DFT results

crystal & space group & case & theory & remark & result & expt. \\
\hline
NiSi2P3 & Imm2 & +3% uniaxial strain along [001] & DFT (PBEsol) & - & cell volume per atom 17.2 Å³/atom & - \\
trigonal potassium germanium fluoride & - & (0001) in-plane biaxial strain of -1.2% & HSE06@PBE & - & calculated smallest direct gap 8.542 eV & - \\
Ca4Nb2O9 & P63/m & - & DFT (r2SCAN) & - & formation energy per atom -3.27 eV per atom & - \\
trigonal Ga1 In2 La3 & P$\bar{3}$m1 & - & hybrid DFT (HSE06) & - & electronic density of states near the Fermi level (within about 0.2 eV) 0.334 states/eV per atom; Voigt–Reuss–Hill shear modulus 27.98 GPa; polycrystalline Young's modulus (Hill) 71.32 GPa; elastic tensor component C$_{11}$ 100.1 GPa; elastic tensor component C$_{12}$ 34.07 GPa; elastic tensor component C$_{13}$ 22.92 GPa & - \\
triclinic C$_{11}$H$_8$BrN$_3$O & P$\bar{1}$ & external pressure of 1 GPa & PET-OMat-S+D3(BJ) (machine-learned potential) & - & cell volume per atom 9.8 Å³/atom & C11H8BrN3O (P-1) at ambient pressure: volume = 10.80 Å³/atom (173 K, diffraction) \\
trigonal As1 Ba1 Mo1 O6 & P$\bar{3}$1m & - & OFR2 & - & electronic density of states near the Fermi level (within about 0.4 eV) 0.226 states/eV per atom; spin polarization near E$_F$ 81.77 %; maximum spin magnetic moment on a single atom 0.845 Bohr magnetons & - \\
monoclinic Hg3 I3 P1 & Pm & - & TASK & - & effective mass of electrons 0.16 m_0 & - \\
Mg3YTe4 & Cmmm & +2% biaxial strain in the (001) plane & DFT (r2SCAN) & - & electronic density of states near the Fermi level (within about 0.2 eV) 0.362 states/eV per atom; strain energy E$_s$ 6.207 meV atom⁻¹; average of the two in-plane principal stresses (tension taken as positive) 1.793 GPa & - \\
Mg3S2Se & R3m & - & DFT (PBEsol) & - & cell volume per atom 23.7 Å³/atom & - \\
monoclinic Ir2 Tl5 & C2/c & - & DFT (PBEsol) & - & cell volume per atom 22.8 Å³/atom & - \\
monoclinic Co1 Ni8 Pt2 & C2/m & (010) in-plane biaxial strain of +0.5% & DFT (PBEsol) & - & lattice constant a 12.87 Å; lattice constant b 3.560 Å; unit cell dimension c 5.692 Å; density 12.18 g/cc; mean nearest-neighbor separation 2.447 Å; minimum first-shell coordination distance d$_{min}$ of Co 2.449 Å & - \\
titanium disulphide & - & 2D sheet, lattice fixed to that of HfS$_2$ & DFT (PBEsol) & - & VBM depth below vacuum 6.28 eV & - \\
monoclinic Mo1 Nb2 Se8 W1 & Pm & - & MVS & - & optical reflectivity at a wavelength of 589 nm 34.47 %; refractive index at 589 nm 3.704; Im(ñ) at 589 nm 0.694; refractive index at 193 nm 1.715; Im(ñ) at 193 nm 2.146 & - \\
La2VNiO6 & R-3 & +1% biaxial strain in the (0001) plane, other dimensions held & hybrid DFT (HSE06) & not the ground state & net spin moment 0.30 μB/atom & - \\
tetragonal Al4 Co1 Nb1 Ni2 & P4/mmm & - & LAK & - & electronic density of states near the Fermi level (within about 0.2 eV) 0.524 states/eV per atom; spin polarization near E$_F$ -19.20 %; maximum spin magnetic moment on a single atom 1.720 Bohr magnetons & - \\
MoPtGe & Pnma & - & DFT (r2SCAN) & - & bulk modulus K 227 GPa & - \\
orthorhombic Ag2 Se3 Sn1 & Cmc2$_1$ & (001) in-plane biaxial strain of -4.5% & DFT (r2SCAN) & - & first-shell Ag bond distance (max.) 2.675 Å; ε$_{zz}$ (z normal to the (001) plane) 4.628 % & - \\
monoclinic Ba1 Cs2 Sn2 Te4 & C2/m & - & HLE17 & - & calculated smallest direct gap 1.229 eV & - \\
monoclinic Ag1 Cu1 Ge1 Hg1 Te4 & C2 & C2-type ordering & DFT (r2SCAN) & doubtful: it includes the strain energy of another functional's geometry & ΔE vs. I$\bar{4}$ order 70.91 meV atom⁻¹ & - \\
rhombohedral carbon dioxide & R$\bar{3}$m & - & rVV10 & - & median optical excitation energy 8.954 eV & - \\
tetragonal Bi2 Cu1 K1 O2 Se2 & P$\bar{4}$m2 & lattice fixed to that of AgCuBi$_2$O$_2$Se$_2$ & sX-LDA & - & calculated smallest direct gap 2.085 eV & - \\
trigonal La1 O6 Sb1 Zr1 & P312 & - & vdW-DF-C09 & doubtful & hole effective mass (harmonic mean over directions) 2.708 m_0 & - \\
tetragonal Co1 V4 Zn4 & I4/mmm & - & WC & - & electronic density of states near the Fermi level (within about 0.2 eV) 0.693 states/eV per atom & - \\
BaSrO2 & P-6m2 & +1% uniaxial strain along [11-20] & AM05 & - & cell volume per atom 18.6 Å³/atom & - \\
tetragonal Fe1 In3 Ir4 & P4/mmm & lattice fixed to that of FeIr$_4$Al$_3$ & DFT (r2SCAN) & - & net spin moment 0.54 μB/atom & - \\
monoclinic Co3 Ni1 V2 & C2 & - & PET-OMat-S (machine-learned potential) & - & cell volume per atom 11.4 Å³/atom & - \\
MnFePt2Ni4 & P-4m2 & - & PET-OMat-S (machine-learned potential) & - & formation energy per atom -0.19 eV per atom & - \\
Cd2Hg4S3Se3 & P3m1 & - & hybrid DFT (HSE06) & - & cell volume per atom 27.6 Å³/atom & - \\
TaIr3 & I4/mmm & - & DFT (PBEsol) & - & transverse acoustic velocity v$_T$ in polycrystalline form 3.155 km/s; Debye temperature Θ$_D$ from the average sound velocity 425.7 K & - \\
tetragonal Co2 Rb1 Se2 & I4/mmm & - & PET-OMat-S (machine-learned potential) & - & cell volume per atom 21.2 Å³/atom & - \\
tetragonal In3 Ni4 Ti1 & I4/mmm & lattice fixed to that of TiRh$_4$In$_3$ & DFT-LDA & - & calculated E$_g$ 0.00 eV & - \\
rhombohedral Ag3 F7 Sn1 & R3m & - & DFT (r2SCAN) & - & cell volume per atom 13.9 Å³/atom & - \\